Calculated properties

| Compound | Symmetry | System | Functional | Remark | Result | measured |
|---|---|---|---|---|---|---|
| FeB-type HfSi | Pnma | (100) surface, 10.3 Å film | LDA | - | average DOS within approximately ±0.2 eV of the Fermi level 0.566 states/eV per atom | - |
| cotunnite-type barium hydride(100) surface | - | film thickness 16.6 Å | SCAN | - | EA 1.77 eV | - |
| Sn2Sb2SeTe4(010) surface | Cm, #8 | film thickness 9.1 Å | r2SCAN | - | work function φ 4.57 eV | - |
| wurtzite boron phosphide | - | - | PBEsol | - | calculated minimum vertical band gap 2.689 eV | BP (F-43m): smallest direct gap 4.25 eV (film, photo- and electroreflectance) |
| RbSrCO3F | P-6m2 | (11-20) surface, 13.2 Å film | HSE06 | - | calculated energy band gap 5.13 eV | - |
| Cs2SnCl6 | Fm-3m | (111) surface, 5.8 Å film | PBEsol | - | surface energy γ 0.09 J/m² | - |
| ordered Mg0.5Cd0.25Zn0.25O(110) surface | P4mm, #99 | film thickness 8.9 Å | PBE | - | surface energy γ 0.51 J/m² | - |
| arsenopyrite-type RuSbTe(001) surface | P21/c, #14 | film thickness 9.1 Å | HSE06 | - | work function φ 4.51 eV | - |
| Ni7Sn4 | P-6m2, #187 | neutral missing Sn atom (8-fold site), cell size N_atoms = 33 | PBE | - | average DOS within approximately ±0.4 eV of the Fermi level 0.661 states/eV per atom | - |
| zinc-blende magnesium selenide | F-43m, #216 | As substitutional on Se, 1 out of 16 | PBEsol | - | total magnetic moment per cell 0.998 Bohr magnetons; largest atomic spin magnetic moment 0.267 Bohr magnetons | - |
| ordered In0.5Al0.5P0.5As0.5(11-20) surface | R3m, #160 | film thickness 16.3 Å | HSE06@PBE | - | IP 5.35 eV | - |
| ordered RhGe0.5Si0.5(100) surface | Pmn21, #31 | film thickness 8.0 Å | PET-OMat-S (machine-learned potential) | - | surface energy γ 1.47 J/m² | - |
| MnIrSi | Pnma | - | PBEsol | - | average DOS within approximately ±0.4 eV of the Fermi level 0.595 states/eV per atom; spin polarisation of the electronic states near the Fermi level -18.93 %; largest atomic spin magnetic moment 3.088 Bohr magnetons | ordered moment 3.8 μB (for Mn, non-collinear cycloidal magnetic structure, neutron scattering) |
| stishovite (silica) | P42/mnm, #136 | Pd substitutional on Si, 1 out of 8 | HSE06 | doubtful | calculated largest energy gap near the Fermi level 3.069 eV | undoped SiO2 (P42/mnm): optical gap 8.75 eV (single crystal, 290 K, optical absorption threshold) |
| Ti2RuAl3 | I-4m2 | - | MACE-MPA-0 (machine-learned potential) | - | ΔH_f -0.49 eV per atom | - |
| rutile-type molybdenum dioxide(001) surface | - | film thickness 6.7 Å | r2SCAN | doubtful: it includes the strain energy of another functional's geometry | surface energy γ 1.59 J/m² | - |
| wurtzite indium nitride(11-20) surface | - | film thickness 5.3 Å | rSCAN | doubtful: it includes the strain energy of another functional's geometry | surface energy γ 1.58 J/m² | - |
| ZrRuN2(11-20) surface | R-3m, #166 | film thickness 5.0 Å | PBEsol | doubtful: it includes the strain energy of another functional's geometry | surface energy γ 3.27 J/m² | - |
| Al (aluminum) | - | (001) slab, roughly 10 angstroms thick | WC | - | calculated energy band gap 0.00 eV | - |
| B2PSb(11-20) surface | P3m1, #156 | film thickness 5.2 Å | PBEsol | - | calculated energy band gap 0.00 eV | - |
| RuNiGe4(11-20) surface | R-3m, #166 | film thickness 4.1 Å | PBEsol | - | work function φ 4.55 eV | - |
| In2AlAs3 | I-4m2 | (100) surface, 10.5 Å film | r2SCAN | - | EA 4.11 eV | - |
| Hf5ZrN6 | P-6m2 | - | r2SCAN | - | average DOS within approximately ±0.4 eV of the Fermi level 0.220 states/eV per atom | - |
| NbMoN2 | P-6m2, #187 | neutral H at an interstitial site, 36-atom host supercell, chemical potentials taken from the elemental phases | PET-OMat-S (machine-learned potential) | - | formation energy 1.57 eV | - |
| Ta5NbS4O4 | Pm | - | PBE | doubtful: the cell and its end members may not have kept one structure | alloy formation enthalpy from the Pm parent compounds Nb3S2O2 and Ta3S2O2 -3.912 meV atom⁻¹ | - |
| ordered MgSn0.5Si0.5N2 | I-4, #82 | - | PBE | - | elastic stiffness constant C13 122.1 GPa; elastic stiffness constant C33 182.9 GPa; elastic stiffness constant C44 122.3 GPa | - |
| MgZn | Pmmn | (100) surface, 4.7 Å film | PBEsol | - | work function φ 3.00 eV | - |
| MgZn2S3 | - | (010) film, about 12 Å thick ({110} on the underlying cubic axes) | revPBE+D3(BJ) | - | EA 3.02 eV | - |
| KMnFeAs2 | Cmme, #67 | - | PET-OMat-S (machine-learned potential) | - | softest optical mode frequency at q = 0 (negative if unstable) 92.51 cm⁻¹ | - |
| beta-GaS | P63/mmc | sheet, 2 layers | optB86b-vdW | - | EA 4.04 eV | - |
| Ga2AlP2As | P3m1 | (11-20) surface, 7.8 Å film | PET-MAD-S 1.6 (machine-learned potential) | - | surface energy γ 0.84 J/m² | - |
| ordered Sn0.5Si0.5O2 | P2, #3 | vanadium substitutional on Sn (site 2 of 2), 1 out of 6 | PBE | - | lattice parameter along the a axis 5.240 angstrom; b-axis length 5.848 angstrom; c-axis length 9.641 angstrom; average distance from the impurity site to the 4 nearest atoms 1.768 angstrom; relative change in volume per atom -0.668 % | - |